Computed values

* Cs2Rb2HgSb2 in R-3m: r²SCAN Debye temperature from elastic constants 90.70 K
* CaAgAs in P-6m2: LDA Debye temperature from elastic constants 271.6 K; vs measured: CaAgAs (P-62m): Debye temperature = 278 K (single crystal, calorimetric, low-temperature Cp/T fit with T^3 and T^5 terms)
* AgSbTe₂ in Cmmm: SevenNet-l3i5 (machine-learned potential) Debye temperature from elastic constants 142.5 K
* TaCuAl in Imma: HSE06 Debye temperature from elastic constants 448.6 K
* La₄In₅Te₁₃ in Pbam: r²SCAN Debye temperature from elastic constants 183.3 K
* Ta3Co4Ge2Si2 in Immm: r²SCAN Debye temperature from elastic constants 469.3 K
* TaGe₂ in Pnma, cell parameters taken from MoGe₂: r²SCAN Debye temperature from elastic constants 419.1 K
* CrCo₂B₄ in Immm: r²SCAN Debye temperature from elastic constants 902.1 K